First-principles data

Ca₃MoO₆ (space group R3)
functional: r²SCAN
remark: without LO-TO splitting
maximum zone-center phonon frequency (no LO-TO splitting): 774 cm^-1

CNTaZr (space group R3m)
functional: GGA-PBEsol
heat of formation: -1.23 eV/atom

CsLiMnTe₂ (space group I-4m2), +1.6% biaxial strain in the (001) plane
functional: PBEsol+DMFT
remark: not the ground state
calculated E_gap: 2.55 eV

Ag₃SbTe₄ (space group I-42m)
functional: r²SCAN
heat of formation: -0.06 eV/atom

ZnAl4Sb4S (space group R3m), +3.38% shear strain between [0001] and [1-100]
functional: r²SCAN+D3(BJ)-ATM
energy relative to the unstrained structure: 2.652 meV/atom
τ: 0.907 GPa

CN₃V₃Zr (space group Amm2)
functional: TM
density of states within about 0.2 eV of the Fermi energy: 0.452 states/eV per atom

Cl₂CsRb (space group P4/mmm)
functional: GGA-PBEsol
single-crystal elastic constant C33: 41.10 GPa
single-crystal elastic constant C44: 8.10 GPa
Poisson's ratio (Voigt–Reuss–Hill average): 0.263
longitudinal wave velocity of the polycrystalline aggregate: 2.978 km/s
aggregate shear-wave velocity V_S: 1.690 km/s
θ_D^el: 177.0 K

CGe₂Si₅ (space group Pmm2)
functional: GGA-PBEsol
heat of formation: 0.18 eV/atom

Ge₃Ti₂Zn (space group Amm2), -1% biaxial strain in the (100) plane
functional: DFT-LDA
calculated E_gap: 0.00 eV

Cs₄Li₄SeTe₃ (space group I4mm)
functional: optB88-vdW
electron band mass: 0.25 m0

Hf₃N₄ (space group C2/m)
functional: PET-OMAD-S (machine-learned potential)
mean atomic volume: 12.9 Å^3/atom
measured: Hf3N4 (I-43d): volume 10.75 Å³/atom (diffraction)

CaFeO₄ (space group I4₁/a)
functional: GGA-PBEsol
mean atomic volume: 12.1 Å^3/atom